We ran HSE on beta-quartz silicon(IV) oxide (external pressure of 6 GPa) and found that its computed band gap is 7.44 eV. When SiO2 (amorphous, fused silica) at ambient pressure is measured, the band gap is 9.0 eV (298 K). When rocksalt scandium(III) nitride is calculated with rev-vdW-DF2, the bulk modulus B0 is 205 GPa. Experimentally, it has a bulk modulus of 221 GPa (powder, synchrotron XRD in a diamond anvil cell to 53.9 GPa). We ran GGA-PBE on In2CTe in R3m (+1.5% uniaxial strain along [0001]) and found that its atomic volume is 25.7 Å3/atom. When In3AsSb2 in I4/mmm, No. 139 ((001) plane strained biaxially by -4.5%, remaining dimensions unchanged) is calculated with GGA-PBE (remark: doubtful: the k-mesh, or the interpolation on it, may be too coarse), the average DOS within approximately ±0.2 eV of the Fermi level is 0.539 states/eV per atom.